Calculated properties

ordered Hg₀.₂₅Zn₀.₇₅Se in Pmn2₁, no. 31; HSE06; calculated min. direct gap 1.65 eV; calculated SOC-corrected band gap 1.53 eV
SrGeB₂O₆ in R3̄, no. 148; HSE06; calculated min. direct gap 6.84 eV; calculated SOC-corrected band gap 6.50 eV
SnZnCu₂Se₂S₂ in Fmm2, no. 42; HSE06; calculated min. direct gap 0.83 eV
Ga₂SiSe in I4̄2d, no. 122; r²SCAN+rVV10; calculated min. direct gap 1.52 eV
Ba3Zr2O7 in I4/mmm; HSE06; calculated min. direct gap 4.87 eV; density 6.13 g/cm3; energy relative to competing phases -1 meV atom⁻¹
VHfO₄ in C2/m, no. 12; r2SCAN; calculated min. direct gap 1.07 eV
SrLa4Si3O13 in P-3; HSE06; calculated min. direct gap 6.47 eV
CuLaPbS₃ in Pnma, no. 62; HSE06; calculated min. direct gap 2.31 eV
potassium aluminum molybdate (KAlMo₂O₈) in P3̄m1, no. 164; HSE06; calculated min. direct gap 5.42 eV; calculated SOC-corrected band gap 5.41 eV
SnNaP in P6₃mc, no. 186; HSE06+D3; calculated min. direct gap 2.08 eV; calculated SOC-corrected band gap 1.03 eV; density 4.02 g/cm3; energy relative to competing phases -25 meV atom⁻¹ [lab value: optical gap 0.95 eV (from a Tauc plot for an indirect gap, at an unstated temperature, by diffuse reflectance)]
dysprosium stannate (Dy₂Sn₂O₇) in Fd3̄m, no. 227; HSE06 (remark: 4f levels left out); calculated min. direct gap 4.53 eV
TmTlTe₂ in R3̄m, no. 166; HSE06 (remark: 4f levels left out); calculated min. direct gap 2.07 eV; calculated SOC-corrected band gap 0.85 eV
CuMg2InSe4 in I-42m; HSE06; calculated min. direct gap 1.86 eV; calculated SOC-corrected band gap 1.79 eV
Hg₂AgBS₄ in Pmn2₁, no. 31; HSE06; calculated min. direct gap 1.64 eV; calculated SOC-corrected band gap 1.63 eV
Sn₂Ni₅Li₅O₁₂ in C2, no. 5; HSE06; calculated min. direct gap 2.36 eV; density 5.65 g/cm3; energy relative to competing phases 16 meV atom⁻¹
InAlTe2 in I4/mcm; HSE06; calculated min. direct gap 0.26 eV; calculated SOC-corrected band gap 0.18 eV
Nb₂Ca₃O₈ in I4₁/a, no. 88; HSE06; calculated min. direct gap 5.29 eV; calculated SOC-corrected band gap 5.29 eV; density 4.22 g/cm3; energy relative to competing phases 18 meV atom⁻¹ [lab value: Nb2Ca3O8 (phase not stated): density 4.23 g/cm³]
ZnK₄As₂ in R3̄m, no. 166; r²SCANh; calculated min. direct gap 1.60 eV; calculated SOC-corrected band gap 1.53 eV; density 2.42 g/cm3; energy relative to competing phases -63 meV atom⁻¹
AgRhBaH₆ in F4̄3m, no. 216; HSE06; calculated min. direct gap 4.44 eV
HfSr₂S₄ in Pbca, no. 61; HSE06; calculated min. direct gap 2.43 eV; calculated SOC-corrected band gap 2.39 eV
SrPbLa8Si6O26 in P3; HSE06; calculated min. direct gap 6.14 eV
AgSeO₃ in C2/m, no. 12; HSE06; calculated min. direct gap 1.61 eV
Al₂Sr₃As₄ in C2/c, no. 15; HSE06; calculated min. direct gap 1.80 eV; calculated SOC-corrected band gap 1.77 eV
IrSiTe in Pbca, no. 61; HSE06; calculated min. direct gap 1.05 eV; calculated SOC-corrected band gap 0.96 eV
HfGe₂F₈ in C2/m, no. 12; HSE06; calculated min. direct gap 6.21 eV
InBi₃Te₆ in R3m, no. 160; HSE06; calculated min. direct gap 0.95 eV; calculated SOC-corrected band gap 0.00 eV
Zn₂Cd₂Te₃Se in C2, no. 5; r²SCAN+rVV10; calculated min. direct gap 1.31 eV
Nb₂Sr₃O₈ in R3̄m, no. 166; HSE06; calculated min. direct gap 5.86 eV; calculated SOC-corrected band gap 5.82 eV
calcite-type vanadium borate; r²SCAN+U; calculated min. direct gap 1.21 eV
ordered Sr₀.₂₅Ca₀.₇₅O in I4/mmm, no. 139; HSE06; calculated min. direct gap 5.08 eV; calculated SOC-corrected band gap 5.04 eV; density 3.84 g/cm3; energy relative to competing phases 32 meV atom⁻¹
K₂SiSeS₂ in C2/m, no. 12; HSE06; calculated min. direct gap 3.59 eV; calculated SOC-corrected band gap 3.53 eV
BaO₃ in Aea2, no. 41; HSE06; calculated min. direct gap 4.29 eV; calculated SOC-corrected band gap 4.29 eV; density 4.53 g/cm3; energy relative to competing phases 88 meV atom⁻¹